Simulation summary

Al5P3As2 (R3m), +1.2% biaxial strain in the (0001) plane; PBEsol (remark: without LO-TO splitting); highest zone-center phonon frequency: 453 cm⁻¹
strontium gallate (P21, monoclinic); MACE-MPA-0 (machine-learned potential) (remark: without LO-TO splitting); highest zone-center phonon frequency: 715 cm⁻¹
carbon dioxide (Pnma, orthorhombic), 2 GPa; rVV10 (remark: without LO-TO splitting); highest zone-center phonon frequency: 2330 cm⁻¹ [lab value: CO2 (alpha-CO2 (cubic), Pa-3): highest zone-centre phonon = 2344 cm⁻¹ (film, 65 K, infrared transmission spectroscopy)]
ordered Mg0.25Hg0.75O (P-43m, cubic); GAM (remark: without LO-TO splitting); highest zone-center phonon frequency: 455 cm⁻¹
MgTlO6Br (P312, trigonal); MACE-MPA-0 (machine-learned potential) (remark: without LO-TO splitting); highest zone-center phonon frequency: 547 cm⁻¹
YScO3 (P63/mmc); r2SCAN (remark: without LO-TO splitting); highest zone-center phonon frequency: 694 cm⁻¹
YAu5 (F-43m, cubic); MACE-MPA-0 (machine-learned potential) (remark: without LO-TO splitting); highest zone-center phonon frequency: 208 cm⁻¹
lithium peroxide (P42/mnm, tetragonal), uniaxially strained by +0.8% along [100]; PBEsol (remark: without LO-TO splitting); highest zone-center phonon frequency: 880 cm⁻¹ [lab value: unstrained LiO (P63/mmc): highest zone-centre phonon = 790 cm⁻¹ (powder, Raman)]
CrB-type YSi (Cmcm), -0.8% uniaxial strain along [100]; HSE06 (remark: without LO-TO splitting); highest zone-center phonon frequency: 348 cm⁻¹
Zr7Cr (Cmmm, orthorhombic); HSE06 (remark: without LO-TO splitting); highest zone-center phonon frequency: 214 cm⁻¹
Ba4PoTe3 (Pm-3m, cubic), +2.4% biaxial strain parallel to (001); r2SCAN (remark: without LO-TO splitting); highest zone-center phonon frequency: 100 cm⁻¹
InAl2P2N (Imm2, orthorhombic); PET-OMAD-S (machine-learned potential) (remark: without LO-TO splitting); highest zone-center phonon frequency: 699 cm⁻¹
MoZn2Al (P4/mmm, tetragonal), +1.5% shear deformation between [100] and [001]; PBEsol (remark: without LO-TO splitting); highest zone-center phonon frequency: 340 cm⁻¹
PbCd3Se2S2 (C2, monoclinic), +3% shear deformation between [001] and [010]; PBEsol (remark: without LO-TO splitting); highest zone-center phonon frequency: 285 cm⁻¹
SrPb5Te6 (C2/m); MACE-MPA-0 (machine-learned potential) (remark: without LO-TO splitting); highest zone-center phonon frequency: 113 cm⁻¹
Cd4HgSeTe4 (I-4, tetragonal), uniaxial [110] strain of +2.4%, laterally clamped; PBEsol (remark: without LO-TO splitting); highest zone-center phonon frequency: 167 cm⁻¹
Hg3In3As2PSe3 (Cm, monoclinic), (010) biaxial strain, ε_∥ = +4.5%, ε_⊥ = 0; PET-MAD-S 1.6 (machine-learned potential) (remark: without LO-TO splitting); highest zone-center phonon frequency: 282 cm⁻¹
BaHgSn (P-6m2, hexagonal); WC (remark: without LO-TO splitting); highest zone-center phonon frequency: 157 cm⁻¹
LiRh2Al (Fm-3m, cubic), cell parameters taken from MnRh2Al; r2SCAN (remark: without LO-TO splitting); highest zone-center phonon frequency: 416 cm⁻¹
Ta2Mn (I4/mmm); AM05 (remark: without LO-TO splitting); highest zone-center phonon frequency: 261 cm⁻¹
Ti3Sn (Pm-3m, cubic); HISS (remark: without LO-TO splitting); highest zone-center phonon frequency: 272 cm⁻¹
GeSi2 (Fddd, orthorhombic); PBEsol (remark: without LO-TO splitting); highest zone-center phonon frequency: 256 cm⁻¹
Ge11C (P3m1, trigonal); PBEsol (remark: without LO-TO splitting); highest zone-center phonon frequency: 605 cm⁻¹
HfNbSi2C4 (P3m1, trigonal), -1.5% biaxial strain parallel to (0001); HSE06 (remark: without LO-TO splitting); highest zone-center phonon frequency: 838 cm⁻¹